DFT results

Task: estimate the SCAN result for trigonal Sn₂TeSe₆ in No. 162 (remark: doubtful: it includes the strain energy of another functional's geometry).
Answer: ΔEf -0.23 eV per atom

Q: What does HSE06 hybrid DFT give for InAl3N3P in P3m1?
A: The ΔEf is -0.66 eV per atom.

Task: estimate the MACE-MPA-0 (machine-learned potential) result for CdTiO3 in Cmc21.
Answer: ΔEf -2.30 eV per atom
When CdTiO3 (R-3) is measured, the formation enthalpy is -1231 kJ/mol (298 K, Barin's thermochemical tables).

Q: What does rVV10 give for monoclinic MgNb₂O₂F₈ in No. 12?
A: The ΔEf is -3.22 eV per atom.